{"compound": "LaRu2GeP", "space_group": "I4mm", "method": "PET-OMat-S (machine-learned potential)", "G_VRH [GPa]": 73.66, "modulus of elasticity (Hill average) [GPa]": 183.0, "single-crystal elastic constant C11 [GPa]": 242.6, "single-crystal elastic constant C12 [GPa]": 104.5, "single-crystal elastic constant C13 [GPa]": 69.52, "single-crystal elastic constant C33 [GPa]": 143.8}
{"compound": "Br2 Cl4 In1 K2 Li1", "space_group": "P1", "method": "MACE-MPA-0 (machine-learned potential)", "G_VRH [GPa]": 4.61, "modulus of elasticity (Hill average) [GPa]": 11.78, "Hill-averaged Poisson ratio": 0.277, "polycrystalline P-wave velocity [km s⁻¹]": 2.485, "polycrystalline shear wave velocity [km s⁻¹]": 1.380, "θ_D from the mean sound velocity [K]": 140.7}
{"compound": "Bi1 Cl6 In1 Li2", "space_group": "R3̄", "method": "SevenNet-l3i5 (machine-learned potential)", "G_VRH [GPa]": 6.55, "modulus of elasticity (Hill average) [GPa]": 17.18, "Hill-averaged Poisson ratio": 0.312, "polycrystalline P-wave velocity [km s⁻¹]": 2.792, "polycrystalline shear wave velocity [km s⁻¹]": 1.458, "θ_D from the mean sound velocity [K]": 156.9}
{"compound": "CaTiO3", "space_group": "R-3", "method": "r²SCAN", "G_VRH [GPa]": 66.38, "modulus of elasticity (Hill average) [GPa]": 173.7, "single-crystal elastic constant C11 [GPa]": 281.2, "single-crystal elastic constant C12 [GPa]": 135.6, "single-crystal elastic constant C13 [GPa]": 84.97, "single-crystal elastic constant C33 [GPa]": 215.3, "measured": "CaTiO3 (perovskite, Pnma): shear modulus 104 GPa"}
{"compound": "Rb2KCl3", "space_group": "P-3m1", "method": "PET-MAD-S 1.6 (machine-learned potential)", "G_VRH [GPa]": 10.15, "modulus of elasticity (Hill average) [GPa]": 25.37, "single-crystal elastic constant C11 [GPa]": 29.49, "single-crystal elastic constant C12 [GPa]": 8.41, "single-crystal elastic constant C13 [GPa]": 12.55, "single-crystal elastic constant C33 [GPa]": 25.94}
{"compound": "wurtzite ZnSe", "space_group": "P63mc", "method": "DFT-LDA", "G_VRH [GPa]": 30.09, "modulus of elasticity (Hill average) [GPa]": 79.12, "single-crystal elastic constant C11 [GPa]": 113.8, "single-crystal elastic constant C12 [GPa]": 55.36, "single-crystal elastic constant C13 [GPa]": 41.77, "measured": "ZnSe (F-43m): shear modulus 28.9 GPa (polycrystal, ultrasonic pulse-echo overlap); ZnSe (cubic, F-43m): Young's modulus 67.2 GPa"}
{"compound": "Li2 Mg1 Pb1 S1 Se3", "space_group": "P1", "method": "PET-OMAD-S (machine-learned potential)", "G_VRH [GPa]": 12.35, "modulus of elasticity (Hill average) [GPa]": 32.75, "Hill-averaged Poisson ratio": 0.326, "polycrystalline P-wave velocity [km s⁻¹]": 3.350, "polycrystalline shear wave velocity [km s⁻¹]": 1.703, "θ_D from the mean sound velocity [K]": 194.1}
{"compound": "Cu4 K1 O4 Rb3", "space_group": "Imm2", "method": "MACE-MPA-0 (machine-learned potential)", "G_VRH [GPa]": 9.37, "modulus of elasticity (Hill average) [GPa]": 25.23, "highest Γ-point phonon frequency of the simulation cell [cm-1]": 594.9, "excess enthalpy over a mechanical mixture of Cmcm KCuO and Cmcm RbCuO [meV atom⁻¹]": 3.733, "Hill-averaged Poisson ratio": 0.345, "polycrystalline P-wave velocity [km s⁻¹]": 3.339}
{"compound": "Ru3 V1", "space_group": "Pmm2", "method": "MACE-MPA-0 (machine-learned potential)", "G_VRH [GPa]": 115.5, "modulus of elasticity (Hill average) [GPa]": 305.9, "Hill-averaged Poisson ratio": 0.324, "polycrystalline P-wave velocity [km s⁻¹]": 6.463, "polycrystalline shear wave velocity [km s⁻¹]": 3.297, "θ_D from the mean sound velocity [K]": 458.1}
{"compound": "Ir5 Ru3", "space_group": "P4/mmm", "method": "GGA-PBEsol", "G_VRH [GPa]": 249.7, "modulus of elasticity (Hill average) [GPa]": 612.9, "single-crystal elastic constant C11 [GPa]": 748.5, "single-crystal elastic constant C12 [GPa]": 135.4, "single-crystal elastic constant C13 [GPa]": 243.6, "single-crystal elastic constant C33 [GPa]": 627.2}
{"compound": "As4 Ca2 Ga2 Sr1", "space_group": "C2/m", "method": "PET-OMat-S (machine-learned potential)", "G_VRH [GPa]": 21.88, "modulus of elasticity (Hill average) [GPa]": 53.66, "Hill-averaged Poisson ratio": 0.226, "polycrystalline P-wave velocity [km s⁻¹]": 3.875, "polycrystalline shear wave velocity [km s⁻¹]": 2.305, "θ_D from the mean sound velocity [K]": 252.7}
{"compound": "Be2 Bi2 K1 Li1", "space_group": "P3̄m1", "method": "PET-MAD-S 1.6 (machine-learned potential)", "G_VRH [GPa]": 20.55, "modulus of elasticity (Hill average) [GPa]": 50.74, "single-crystal elastic constant C11 [GPa]": 81.88, "single-crystal elastic constant C12 [GPa]": 18.29, "single-crystal elastic constant C13 [GPa]": 11.24, "single-crystal elastic constant C33 [GPa]": 50.51}
{"compound": "CaCdF4", "space_group": "I41/amd", "method": "GGA-PBEsol", "G_VRH [GPa]": 35.43, "modulus of elasticity (Hill average) [GPa]": 94.71, "Hill-averaged Poisson ratio": 0.337, "polycrystalline P-wave velocity [km s⁻¹]": 5.472, "polycrystalline shear wave velocity [km s⁻¹]": 2.715}
{"compound": "LiYRhBi", "space_group": "F-43m", "method": "GGA-PBEsol", "G_VRH [GPa]": 45.53, "modulus of elasticity (Hill average) [GPa]": 117.7, "single-crystal elastic constant C11 [GPa]": 138.7, "single-crystal elastic constant C12 [GPa]": 72.57, "single-crystal elastic constant C44 [GPa]": 56.40, "Hill-averaged Poisson ratio": 0.293}
{"compound": "Ir1 Rh1 Ta1 Zn1", "space_group": "I4̄m2", "method": "PET-OMat-S (machine-learned potential)", "G_VRH [GPa]": 86.18, "modulus of elasticity (Hill average) [GPa]": 229.7, "single-crystal elastic constant C11 [GPa]": 297.8, "single-crystal elastic constant C12 [GPa]": 171.9, "single-crystal elastic constant C13 [GPa]": 205.0, "single-crystal elastic constant C33 [GPa]": 306.9}
{"compound": "O3 Rb1 Ta1", "space_group": "Cmmm", "method": "GGA-PBEsol", "G_VRH [GPa]": 72.91, "modulus of elasticity (Hill average) [GPa]": 187.4, "Hill-averaged Poisson ratio": 0.285, "polycrystalline P-wave velocity [km s⁻¹]": 5.658, "polycrystalline shear wave velocity [km s⁻¹]": 3.102}